First-principles data

[PET-OMAD-S (machine-learned potential)] La6HfNbBi10 (space group P-31m): frequency of the lowest Γ-point optical mode (negative values denote imaginary frequencies) = 36.38 cm-1
[PBE+U] LiMn3O8Zn2 (space group C2/c, no. 15): net magnetization = 0.71 μB/atom
[DFT (PBEsol)] Mn3MoSe4 (space group P-43m, no. 215), on the lattice of MoMn3Te4 (remark: doubtful): average DOS within approximately ±0.2 eV of the Fermi level = 0.669 states/eV per atom, electron spin polarization in an energy window around EF = -90.43 %, maximum local spin moment = 3.737 μ_B
[DFT (PBEsol)] Mg2O12Pd2SeTe (space group C2, no. 5): effective mass of electrons = 1.72 m₀
[r2SCAN meta-GGA] Co4GePtSi4V2 (space group I4mm, no. 107): average DOS within approximately ±0.4 eV of the Fermi level = 0.407 states/eV per atom, electron spin polarization in an energy window around EF = 24.28 %, maximum local spin moment = 0.744 μ_B
[OFR2] CH4N2Se (space group Pnma), on the lattice of CH4N2S: effective mass of electrons = 1.50 m₀
[RPA@r2SCAN] O4TiZn2 (space group I4/mmm, no. 139): E_f = -1.97 eV per atom [experiment: O4TiZn2 (Fd-3m): formation enthalpy = -1650 kJ/mol, or -2.443 eV/atom (298 K, experimental value quoted from Kubaschewski's tables)]
[MS1] RhRuTiTl (space group F-43m, no. 216), on the lattice of TiRuRhAl: average DOS within approximately ±0.2 eV of the Fermi level = 0.149 states/eV per atom
[DFT (PBEsol)] Al3B2GaN6 (space group P3m1, no. 156): cell volume per atom = 9.1 Å³/atom
[PET-OMat-S (machine-learned potential)] Cu4IrTi (space group F-43m, no. 216), +1.2% biaxial strain in the (001) plane: cell volume per atom = 13.0 Å³/atom
[DFT (PBEsol)] CaMnO3 (space group Cmcm, no. 63): net magnetization = 0.60 μB/atom
[TPSSh] Al2SSe3Tl2 (space group Pm, no. 6) (remark: doubtful): index of refraction at 193 nm = 2.091
[GLLB-SC] chalcopyrite CuGaS2 (space group I-42d, no. 122): hole conductivity effective mass (directional harmonic mean) = 0.498 m₀ [experiment: hole mass = 0.69 m_e (single crystal, Hall-effect analysis)]
[PET-OMat-S (machine-learned potential)] Mo3Nb3W2 (space group Immm, no. 71), +2% biaxial strain in the (001) plane, other dimensions held: strain energy per atom = 20.44 meV per atom, mean in-plane stress σ∥ (positive = tensile) = 9.344 GPa
[GLLB-SC] InS (space group Pnnm), +1.5% uniaxial strain along [001]: calculated lowest direct band-gap energy E_dir = 2.936 eV [experiment: unstrained InS (orthorhombic, Pnnm): smallest direct gap = 2.58 eV (single crystal, 10 K, optical absorption)]
[DFT-LDA] Nb2Se5 (space group Pmma, no. 51): average DOS within approximately ±0.4 eV of the Fermi level = 0.750 states/eV per atom
[N12] FePdCu2 (space group I-4m2), spins parallel: cell volume per atom = 12.5 Å³/atom
[r2SCAN meta-GGA] Cs2KInH4 (space group Cm): average distance from the H site to its first coordination shell = 2.629 Å
[DFT (PBEsol)] LaO4Ta (space group Pbca, no. 61), +1.2% biaxial strain in the (001) plane: effective mass of electrons = 0.58 m₀
[DFT (PBEsol)] Cu2Lu2PbSrTe6 (space group Amm2, no. 38) (remark: doubtful): one-third of the trace of the high-frequency dielectric tensor = 13.24, long-wavelength index of refraction (isotropic average) = 3.639
[r2SCAN meta-GGA] MoSiZr (space group Pnma, no. 62): calculated electronic band gap = 0.00 eV
[DFT (PBEsol)] HgS2Zn (space group R3m, no. 160): effective mass of electrons = 0.06 m₀
[r2SCAN+D3(BJ)] NbSe7TeW3 (space group P3m1, no. 156), +3% uniaxial strain along [1-100], other dimensions held: average nearest-neighbor distance ⟨dNN⟩ = 2.566 Å, shortest center-to-vertex distance in the Nb coordination polyhedron = 2.557 Å, longest Nb bond length in the first coordination shell = 2.783 Å
[r2SCAN meta-GGA] In3Al3As4P2 (space group Cm), at 1.5 GPa: longest In bond length in the first coordination shell = 2.655 Å, volume change = -2.028 %